1. β-Si3N4 (P63/m), -2.25% uniaxial strain along [11-20], other dimensions held: MS1 energy relative to the unstrained structure 7.800 meV per atom, longitudinal stress in uniaxial tension (+) or compression (−) -9.826 GPa
2. Na2CaSnSTe3 (Cm): DFT-HSE06 (remark: doubtful) hole effective mass mh* harmonically averaged over directions 0.986 m₀
3. Ag2Ga2TeS3 (C2): DFT-HSE06 ΔEf -0.56 eV/atom
4. TaW2Nb (C2/m): DFT-r2SCAN electron-phonon coupling constant λ 0.449, electron mean free path (EMFP) at 300 K 10.36 nm
5. PtCoO2 (R-3m), +3% biaxial strain in the (10-10) plane, other dimensions held: PET-OMat-S (machine-learned potential) (remark: without LO-TO splitting) ω_max(Γ) 624 cm-1 [measured: unstrained PtCoO2 (delafossite, R-3m): highest zone-centre phonon 728 cm⁻¹ (A1g, highest of Raman-active modes only, Raman scattering)]
6. Hf2ZnN (C2/m): DFT (LDA) theoretical bandgap 0.00 eV
7. ordered TiRhAs0.5P0.5 (P-4m2): MS2 (remark: doubtful: it includes the strain energy of another functional's geometry) ΔEf -0.90 eV/atom
8. Ga7Sb5As2 (R3m): DFT-PBEsol (remark: without LO-TO splitting) ω_max(Γ) 251 cm-1
9. HfPdNi2Ge2 (P4mm): DFT-r2SCAN phonon-limited basal-plane resistivity at 300 K 62.00 μΩ cm, c-axis electron-phonon resistivity at 300 K 113.1 μΩ cm, electron-phonon coupling constant λ 0.856, electron mean free path (EMFP) at 300 K 1.885 nm
10. MgCuZn3O5 (Imm2): DFT-r2SCAN magnetic moment 0.10 Bohr magnetons per atom
11. Ti2PtAg (P4/mmm): EAM (force field) bulk modulus B 126 GPa
12. SrTa2S5O (Cm): DFT-PBEsol ΔEf -1.52 eV/atom
13. α-NaFeO2-type SrHfN2 (R-3m), +2% biaxial strain in the (0001) plane, other dimensions held: DFT-HSE06 theoretical bandgap 1.08 eV
14. ordered Ga0.5Al0.5P0.25As0.75 (Fmm2), biaxial ε∥ = +1.5%, (001) plane: r²SCAN+D4 lowest optical phonon frequency at Γ (imaginary shown as negative) 98.13 cm-1, average high-frequency dielectric constant 9.422, polarization-averaged long-wavelength refractive index 3.070
15. WRuIr2 (P4/mmm), with the lattice vectors of WRuNi2: DFT-HSE06 electronic DOS in a window of about ±0.2 eV centered on the Fermi energy 0.277 states/eV per atom, average electron speed at the Fermi level 8.155 10⁵ m/s
16. RuAlCl6 (R-3m), uniaxially strained by +2% along [0001]: sX-LDA (remark: not the ground state) magnetic moment 0.00 Bohr magnetons per atom
17. WSi2 (Fddd): TM electronic DOS in a window of about ±0.2 eV centered on the Fermi energy 0.289 states/eV per atom
18. Bi2Se3 (R-3c): DFT-PBEsol average volume per atom 30.8 Å³/atom [measured: Bi2Se3 (R-3m): volume 28.38 Å³/atom (diffraction)]
19. Zr2MoPd (P4/mmm): DFT-r2SCAN ΔEf -0.42 eV/atom
20. TiNbRu3Ag (Amm2): DFT (LDA) electronic DOS in a window of about ±0.2 eV centered on the Fermi energy 0.627 states/eV per atom
21. Ga4Se2TeS3 (P1): BEEF-vdW ΔEf -0.59 eV/atom
22. chalcopyrite AgGaSe2 (I-42d), uniaxially strained by +2.4% along [110]: DFT-r2SCAN energy relative to the unstrained structure 2.275 meV per atom, longitudinal stress in uniaxial tension (+) or compression (−) 1.212 GPa
23. SmLa2O4Br (P4/mmm): MACE-MPA-0 (machine-learned potential) lowest optical phonon frequency at Γ (imaginary shown as negative) 23.10 cm-1
24. TiAg2 (Cmcm): DFT-r2SCAN (remark: not the ground state) electronic DOS in a window of about ±0.2 eV centered on the Fermi energy 0.447 states/eV per atom, DOS spin polarization near EF 14.90 %, maximum site-projected spin moment 0.701 Bohr magnetons